Simulation summary

| crystal | space group | system | theory | remark | result | experimental value |
|---|---|---|---|---|---|---|
| ordered Hg0.5Zn0.5S | P3m1, No. 156 | - | MACE-MPA-0 (machine-learned potential) | - | volume 23 Å³/atom | - |
| PdNi3Si4 | Pmc2_1, No. 26 | - | SevenNet-l3i5 (machine-learned potential) | - | lowest optical phonon at the zone centre (negative if imaginary) 69.29 cm⁻¹ | - |
| GeSnO3 | Pm-3m | - | PBEsol | - | bulk modulus 171 GPa | - |
| BaFCl | P4/nmm, No. 129 | -1.5% biaxial strain in the (100) plane | PBEsol | - | volume 22 Å³/atom | unstrained BaFCl (P4/nmm): volume = 23.56 Å³/atom (diffraction) |
| Cd3PSb | Cmme | - | RPBE | doubtful: it relaxed to a cell whose proportions differ from the given one's by over 8% | volume 28 Å³/atom | - |
| MgCdZn2O4 | R3m, No. 160 | - | MACE-MPA-0+D3(BJ) (machine-learned potential) | - | formation energy -1.8 eV/atom | - |
| B1 AgCl | - | +0.8% biaxial strain in the (111) plane | MACE-MPA-0 (machine-learned potential) | - | lowest optical phonon at the zone centre (negative if imaginary) 82.68 cm⁻¹ | - |
| In2B3Sb5 | Fmm2, No. 42 | at 0.5 GPa | rev-vdW-DF2 | - | lattice constant a 6.115 Å; lattice constant b 20.71 Å; lattice constant c 7.554 Å; density 6.046 g/cm³; mean distance to the nearest neighbour 2.372 Å | - |
| YSc2N3 | C2/m, No. 12 | - | PET-OMat-S (machine-learned potential) | - | formation energy -1.9 eV/atom | - |
| ordered Si0.5Ge0.5 | P3m1, No. 156 | - | GFN1-xTB (tight binding) | without LO-TO splitting | highest zone-center phonon 425 cm-1 | Si0.5Ge0.5 (diamond-type random alloy, Fd-3m): highest zone-centre phonon = 490 cm⁻¹ (film, 300 K, Raman scattering) |
| KMgAs | P4/nmm | - | PBEsol+D3(BJ) | - | lowest optical phonon at the zone centre (negative if imaginary) 106.6 cm⁻¹ | - |
| HfPtS4 | - | two-dimensional (2D) nanosheet, +0.5% biaxial strain in its plane | HSE03 | - | electron affinity 4.9 eV | - |